Computed values

cubic RuCuAl (F-43m, no. 216), -3% equibiaxial strain in (111) by PET-MAD-S 1.6 (machine-learned potential) → volume 14.7 Å³/atom
rhombohedral CdRuP2 (R3m, no. 160) by PBEsol → density of states within about 0.2 eV of the Fermi level 0.806 states/eV per atom, mean Fermi velocity 3.693 10⁵ m/s
cubic RbAu (Pm-3m, no. 221), -4.5% equibiaxial strain in (001) by r2SCAN → volume 32.8 Å³/atom [experimental value: unstrained RbAu (Pm-3m): volume = 34.64 Å³/atom (diffraction)]
L12 TiPt3 (Pm-3m) by PBEsol → lattice constant a 3.898 Å, density 17.75 g/cm³, mean distance to the nearest neighbour 2.756 Å, shortest distance from Ti to its first shell of neighbours 2.756 Å, longest distance from Ti to its first shell of neighbours 2.756 Å [experimental value: a = 3.916 Å (experimental value quoted from earlier literature)]
beta-GaSe (P63/mmc, no. 194) by PBE+D3(BJ) → shear modulus (Hill average) 19.26 GPa, Young's modulus (Hill average) 47.89 GPa, energy relative to the P63mc structure 0.35 meV/atom
MnBr2, atomically thin sheet by PBEsol+U (remark: without LO-TO splitting) → highest zone-center phonon 243 cm-1
BeHg3Zn2Se6 (Cm) by PET-MAD-S 1.6+D3(BJ) (machine-learned potential) → bulk modulus 56 GPa
tetragonal Cs2ClBr (P4/mmm, no. 123), +1.5% equibiaxial strain in (001) by PBEsol → electron effective mass 0.32 m_e
NaCuCl2 (R-3m), on the lattice of NaCuBr2 by r2SCAN → mean distance to the nearest neighbour 2.760 Å, mean distance from the Cl site to its 6 nearest neighbours 2.820 Å
2H-WSe2 by GFN1-xTB (tight binding) → volume 18.9 Å³/atom [experimental value: volume = 20.26 Å³/atom (diffraction)]
rhombohedral Ca3Mn2O8 (R-3m, no. 166) by PBEsol → volume 12.2 Å³/atom
monoclinic MgHgSe2 (Pm, no. 6), +1% equibiaxial strain in (001) by PBEsol → volume 27.8 Å³/atom
trigonal Hf4Al2CO (P-3m1, no. 164) by PBE → volume 16.2 Å³/atom
Sb2S3, atomically thin sheet by PBEsol → electron affinity 4.25 eV
PtCdIn8 (C222) by SevenNet-l3i5 (machine-learned potential) → lowest optical phonon at the zone centre (negative if imaginary) 23.35 cm⁻¹
ThNiSn (F-43m) by PBEsol (remark: doubtful: the gap is so narrow that the bands may be inverted) → hole mass (harmonic mean over directions) 0.321 m_e